Calculated properties

When Sr3Al2O6 (I4/mmm) is calculated with PBE0 (remark: without LO-TO splitting), the highest zone-center phonon frequency is 748 cm⁻¹. As measured, CuFeO2 (R-3m) has a highest zone-centre phonon of 692 cm⁻¹ (delafossite 3R rhombohedral, single crystal, 300 K, polarized micro-Raman). When delafossite CuFeO2 (R-3m, rhombohedral) is calculated with r²SCAN+U (remark: without LO-TO splitting), the highest zone-center phonon frequency is 684 cm⁻¹.